Q: What does r²SCAN give for the (100) surface of Pt3Au2Cu4 in C2/m (12.0 Å film)?
A: The theoretical band gap is 0.00 eV.

Q: What does SOGGA11 give for Ti12SnPb3 in Imm2, no. 44?
A: The theoretical band gap is 0.00 eV.

Q: What does HSE give for the (11-20) surface of Mg2CdZnO4 in P3m1 (5.0 Å film)?
A: The theoretical band gap is 3.10 eV.

Q: What does HSE give for a 2D form of MnCo2Se6 in C2/m, no. 12 (2 layers)?
A: The theoretical band gap is 0.00 eV.

Task: estimate the LDA result for a 2D form of InNbO3 in R-3, no. 148 (1 layer).
Answer: theoretical band gap 2.38 eV

Q: What does GGA-PBEsol give for the (010) ZnInGeAs3 surface in Cm, no. 8 (8.2 Å film)?
A: The theoretical band gap is 0.42 eV.

Task: estimate the HISS result for the (010) surface of Ba3MgGe2 in Ibam (7.7 Å film).
Answer: theoretical band gap 0.29 eV

Task: estimate the PBEsol+DMFT result for Sc3Rh2Ag in P4/mmm.
Answer: theoretical band gap 0.00 eV

Q: What does HISS+SOC give for the (100) surface of Zr2AuAl2 in P4/mbm (9.8 Å film)?
A: The theoretical band gap is 0.00 eV.

Task: estimate the r²SCAN result for the (0001) BeO surface in P63/m, no. 176 (5.5 Å film).
Answer: theoretical band gap 6.48 eV
Measurements on bulk BeO (P63mc) find a band gap of 10.4 eV.

Q: What does HSE give for the (110) surface of Pb3Sn2SeTe4 in I4/mmm (6.3 Å film)?
A: The theoretical band gap is 1.00 eV.

Q: What does HSE give for MgIn5O8 in F-43m?
A: The theoretical band gap is 0.00 eV.

Task: estimate the rev-vdW-DF2 result for the (11-20) NbAu2 surface in P6/mmm, no. 191 (4.6 Å film).
Answer: theoretical band gap 0.00 eV

Q: What does HSE12s give for the (10-11) VMo6 surface in R-3m, no. 166 (7.5 Å film)?
A: The theoretical band gap is 0.00 eV.

Task: estimate the HSE result for the (100) orthorhombic BeSiN2 surface (10.0 Å film).
Answer: theoretical band gap 3.79 eV

Q: What does r²SCAN give for the (010) Ti3MoPt surface in Cmcm, no. 63 (7.9 Å film)?
A: The theoretical band gap is 0.00 eV.

Task: estimate the sX-LDA result for the (11-20) ordered Ga0.25Al0.75As0.25Sb0.75 surface in P3m1, no. 156 (8.5 Å film).
Answer: theoretical band gap 1.55 eV

Q: What does HSE give for the (001) Cs4RuO4 surface in I4/m, no. 87 (5.9 Å film) (remark: not the ground state)?
A: The theoretical band gap is 2.00 eV.

Q: What does HSE give for the (100) TaGeSb surface in P4/nmm, no. 129 (11.1 Å film)?
A: The theoretical band gap is 0.00 eV.

Task: estimate the HSE result for the (101) Sc6C2Bi3 surface in I4/mmm, no. 139 (4.3 Å film).
Answer: theoretical band gap 0.00 eV

Task: estimate the GGA-PBEsol result for the (010) Cs2SrZn2S4 surface in C2/m, no. 12 (6.1 Å film).
Answer: theoretical band gap 0.96 eV

Task: estimate the WC result for the (100) mixed-valence perovskite CsAuBr3 surface (3.8 Å film).
Answer: theoretical band gap 0.29 eV
As measured, bulk CsAuBr3 (I4/mmm) has a band gap of 1.6 eV (optical measurement).

Q: What does LDA give for the (11-20) SrCuGe surface in P63/mmc, no. 194 (8.3 Å film)?
A: The theoretical band gap is 0.00 eV.

Q: What does r²SCAN give for W2VSnS8 in Imm2, no. 44?
A: The theoretical band gap is 0.00 eV.

Q: What does GGA-PBEsol give for the (010) Ta2Ti3C5 surface in Immm, no. 71 (4.4 Å film)?
A: The theoretical band gap is 0.00 eV.

Q: What does HSE03 give for the (100) MnZrS3 surface in P21/m, no. 11 (13.9 Å film)?
A: The theoretical band gap is 0.00 eV.

Q: What does PBEsol+D3(BJ) give for the (010) NaHClBr surface in Cm, no. 8 (6.6 Å film)?
A: The theoretical band gap is 4.38 eV.

Task: estimate the evGW@r²SCAN result for ordered Bi2Si0.5Ge0.5O5 in Cm, no. 8.
Answer: theoretical band gap 4.23 eV

Q: What does HSE give for Ba2FeNbO6 in Fm-3m, no. 225 (remark: not the ground state)?
A: The theoretical band gap is 2.68 eV.

Task: estimate the r²SCAN result for the (100) Hg2SiS4 surface in I-42m, no. 121 (8.7 Å film).
Answer: theoretical band gap 2.19 eV

Q: What does PBE0@PBE give for a 2D form of ordered InSe0.5S0.5?
A: The theoretical band gap is 3.05 eV.

Q: What does HSE give for Ta2NbMo5 in I4/mmm, no. 139?
A: The theoretical band gap is 0.00 eV.